{"formula": "RbAu3Se2", "sg": "P-3m1", "case": "-0.75% uniaxial strain along [0001]", "xc": "MACE-MPA-0 (machine-learned potential)", "mean atomic volume [Å3/atom]": 31.6, "lab value": "unstrained RbAu3Se2 (P-3m1): volume = 28.17 Å³/atom (diffraction)"}
{"formula": "MgZnSi2O6", "sg": "R3", "xc": "DFT-PBEsol", "mean atomic volume [Å3/atom]": 8.9}
{"formula": "cubic SrTiO3", "sg": "Pm-3m", "xc": "revPBE", "mean atomic volume [Å3/atom]": 12.5, "lab value": "volume = 11.91 Å³/atom (diffraction)"}
{"formula": "In2PN", "sg": "P-4m2", "xc": "DFT (LDA)", "mean atomic volume [Å3/atom]": 19.7}
{"formula": "orthorhombic Ag1 O1 Se1 V1", "sg": "Pmm2, no. 25", "xc": "PET-OMat-S (machine-learned potential)", "mean atomic volume [Å3/atom]": 19.6}
{"formula": "hexagonal Al1 B1 N1 Sb1", "sg": "P-6m2, no. 187", "xc": "PBE+D3(BJ)", "mean atomic volume [Å3/atom]": 17.7}
{"formula": "DyLaNi2C4", "sg": "Amm2", "case": "+2.4% biaxial strain in the (001) plane", "xc": "DFT-PBEsol", "mean atomic volume [Å3/atom]": 13.0}
{"formula": "Th2Sb2TeSe", "sg": "P21/m", "case": "at 3 GPa", "xc": "DFT-r2SCAN", "mean atomic volume [Å3/atom]": 27.6}
{"formula": "VNbO4", "sg": "Cmmm", "xc": "DFT-PBE", "mean atomic volume [Å3/atom]": 11.1}
{"formula": "rhombohedral sodium tantalate", "sg": "R3c, no. 161", "xc": "PET-OMat-S (machine-learned potential)", "mean atomic volume [Å3/atom]": 12.2, "lab value": "NaTaO3 (Pnma): volume = 12.54 Å³/atom (diffraction)"}
{"formula": "monoclinic As1 Ga2 P1", "sg": "P2_1/m, no. 11", "xc": "PET-MAD-S 1.6 (machine-learned potential)", "mean atomic volume [Å3/atom]": 21.6}
{"formula": "tetragonal C1 O2 Ti2", "sg": "I-4m2, no. 119", "case": "6 GPa", "xc": "DFT-PBE", "mean atomic volume [Å3/atom]": 12.1}